Computed values

Q: What does r²SCAN give for LaAgSb<sub>2</sub> in #129?
A: The atomic volume is 26.9 Å^3/atom.

Q: What does HSE06 give for NiCu<sub>16</sub>ZnGe<sub>6</sub> in #6?
A: The atomic volume is 12.8 Å^3/atom.

Q: What does r²SCAN+rVV10 give for Zn2InGaSb2Te2 in P1?
A: The atomic volume is 29.9 Å^3/atom.

Task: estimate the r²SCAN+rVV10 result for Cs<sub>4</sub>Ta<sub>2</sub>Ni<sub>3</sub>Zn<sub>2</sub>As<sub>7</sub> in #1.
Answer: atomic volume 25.3 Å^3/atom

Task: estimate the PBEsol result for Al<sub>4</sub>GeP<sub>3</sub> in #115.
Answer: atomic volume 21.2 Å^3/atom

Task: estimate the r²SCAN result for CsSc<sub>2</sub>SnTe<sub>2</sub> in #164.
Answer: atomic volume 32.0 Å^3/atom

Q: What does r²SCAN give for BaYHO2 in Imma?
A: The atomic volume is 16.5 Å^3/atom.

Q: What does r²SCAN+rVV10 give for YBi<sub>2</sub>ScO<sub>8</sub> in #5?
A: The atomic volume is 12.4 Å^3/atom.

Task: estimate the r²SCAN+rVV10 result for BaMgSb in #139.
Answer: atomic volume 32.5 Å^3/atom

Q: What does r²SCAN give for Na<sub>2</sub>CaRu<sub>4</sub>P<sub>4</sub> in #139?
A: The atomic volume is 17.1 Å^3/atom.

Task: estimate the PBEsol result for NaNbO<sub>2</sub> in #166.
Answer: atomic volume 10.8 Å^3/atom
In the lab, NaNbO2 (P63/mmc) shows a volume of 11.01 Å³/atom (diffraction).

Q: What does r²SCAN give for Co<sub>5</sub>Pt<sub>4</sub> in #139?
A: The atomic volume is 13.1 Å^3/atom.

Task: estimate the r²SCAN+U result for CuAl2BO6 in Pnma.
Answer: atomic volume 8.5 Å^3/atom

Task: estimate the r²SCAN result for Zr<sub>4</sub>SnB<sub>2</sub>N<sub>2</sub> in #59.
Answer: atomic volume 14.4 Å^3/atom

Q: What does HSEsol give for K<sub>8</sub>Ba<sub>8</sub>Nb<sub>8</sub>TeS<sub>31</sub> in #6?
A: The atomic volume is 28.5 Å^3/atom.

Task: estimate the HSE06 result for Sr<sub>3</sub>(BO<sub>3</sub>)<sub>2</sub> (strontium orthoborate) in #167.
Answer: atomic volume 13.6 Å^3/atom
When it is measured, the volume is 13.48 Å³/atom (diffraction).

Task: estimate the r²SCAN result for BaV<sub>2</sub>O<sub>6</sub> (barium metavanadate) in #26.
Answer: atomic volume 16.9 Å^3/atom

Task: estimate the r²SCAN result for LaFe<sub>4</sub>Co<sub>5</sub>Si<sub>4</sub> in #140.
Answer: atomic volume 12.6 Å^3/atom

Q: What does r²SCAN give for YNi7O12 in Im-3?
A: The atomic volume is 9.1 Å^3/atom.

Q: What does r²SCAN give for Sc<sub>2</sub>Co<sub>3</sub>Si<sub>5</sub> in #15?
A: The atomic volume is 13.6 Å^3/atom.

Task: estimate the r²SCAN result for Sr<sub>3</sub>GdB<sub>3</sub>N<sub>6</sub> in #166.
Answer: atomic volume 16.5 Å^3/atom

Task: estimate the r²SCAN result for Sr<sub>3</sub>La<sub>3</sub>Sc<sub>3</sub>Ge<sub>2</sub>SiO<sub>18</sub> in #143.
Answer: atomic volume 11.9 Å^3/atom

Q: What does r²SCAN give for AcAs in #194?
A: The atomic volume is 34.1 Å^3/atom.

Q: What does r²SCAN give for GeWO<sub>4</sub> in #14?
A: The atomic volume is 13.3 Å^3/atom.